DFT results

Na2MnGe2Se6 (space group I4/mcm, No. 140) | PBE+D3 (remark: D3 may have made this false) | volume 24.9 Å³ per atom [lab value: volume 26.19 Å³/atom (153 K, diffraction)]
HgSO4 (space group Pmn21, No. 31) | GGA-PBE | volume 14.0 Å³ per atom [lab value: volume 12.59 Å³/atom (diffraction)]
fergusonite LaNbO4 (space group C2/c) | HSEsol | volume 13.4 Å³ per atom [lab value: volume 13.95 Å³/atom (diffraction)]
Heusler Ru2MnGa (space group Fm-3m, No. 225) | GGA-PBEsol | volume 12.9 Å³ per atom
scheelite-type SrWO4 | HSE06+D3 | volume 14.3 Å³ per atom
Ba5(BO3)3F (space group Pnma) | vdW-DF3-opt2 | volume 15.9 Å³ per atom [lab value: volume 16.12 Å³/atom (293 K, diffraction)]
Ba2ZnV2O8 (space group P21/c, No. 14) | r2SCANh | volume 15.2 Å³ per atom [lab value: volume 15.12 Å³/atom (diffraction)]
Sr2SnSe5 (space group P21212, No. 18) | r2SCAN0 | volume 27.5 Å³ per atom [lab value: volume 26.77 Å³/atom (293 K, diffraction)]
chalcopyrite ZnSiP2 | r2SCAN, at 300 K with vibrations | volume 19.1 Å³ per atom
UN (space group Fm-3m, No. 225) | AM05 | volume 13.8 Å³ per atom [lab value: volume 14.56 Å³/atom (diffraction)]
monazite NdPO4 | vdW-DF-cx | volume 12.2 Å³ per atom [lab value: volume 12.14 Å³/atom (diffraction)]
rock-salt TiC (space group Fm-3m, No. 225) | revTPSS | volume 10.1 Å³ per atom [lab value: volume 10.13 Å³/atom (diffraction)]
rock-salt BaTe | HSE | volume 43.6 Å³ per atom [lab value: volume 42.62 Å³/atom (diffraction)]
Ba3InS4Cl (space group I4/mcm, No. 140) | AM05 | volume 27.7 Å³ per atom [lab value: volume 27.93 Å³/atom (296 K, diffraction)]
CsCl-type TlI (space group Pm-3m, No. 221) | revTPSS | volume 37.0 Å³ per atom [lab value: volume 36.99 Å³/atom (diffraction)]
CeSn3 (space group Pm-3m, No. 221) | r²SCAN | volume 26.6 Å³ per atom [lab value: volume 26.14 Å³/atom (diffraction)]